DFT results

K2ZnCl4 (I4/mmm) was studied in DD-r²SCANH, where its calculated minimum direct energy gap equals 7.208 eV.
Mg2Zn2SeTe3 (#160) was studied in rSCAN, where its calculated minimum direct energy gap equals 1.991 eV.
ZnBaO2 (#63) (ε_biax = +2% in the (010) plane) was studied in HSE06 hybrid DFT, where its calculated minimum direct energy gap equals 3.744 eV.
LaNa2O6I (#148) (ε_biax = -2% in the (11-20) plane) was studied in HSE06 hybrid DFT, where its calculated minimum direct energy gap equals 4.724 eV.
Within BLYP, scheelite HfGeO4 is found to have a calculated minimum direct energy gap of 3.581 eV.
Within r2SCAN meta-GGA, SiO2 (Ibam) (-3.6% biaxial strain in the (010) plane, other dimensions held) is found to have a calculated minimum direct energy gap of 6.689 eV. When unstrained SiO2 (P42/mnm) is measured, the optical gap is 8.75 eV (single crystal, 290 K, optical absorption threshold).
Within HSE03, GaInP2 (#160) is found to have a calculated minimum direct energy gap of 1.446 eV. In the lab, GaInP2 (alloy, F-43m) shows a band gap of 1.9 eV (295 K).
Within r²SCAN+D3(BJ)-ATM+SOC, CsMgAgS2 (Cmme) (-1.5% biaxial strain in the (010) plane) is found to have a calculated minimum direct energy gap of 2.621 eV.
Within WC, TiSiC2 (R3m) (+1% uniaxial strain along [0001], other dimensions held) is found to have a calculated minimum direct energy gap of 1.323 eV.
Within DSH, AlBN2 (#26) is found to have a calculated minimum direct energy gap of 6.767 eV.
AgF (#139) was studied in HSE06 hybrid DFT (remark: doubtful), where its calculated minimum direct energy gap equals 2.602 eV. When AgF (Fm-3m) is measured, the smallest direct gap is 4.63 eV (single crystal, direct transition at zone centre).
Within HSE06 hybrid DFT, Mg5STe4 (R3m) is found to have a calculated minimum direct energy gap of 2.721 eV and a hole effective mass (harmonic mean over directions) of 0.508 m0.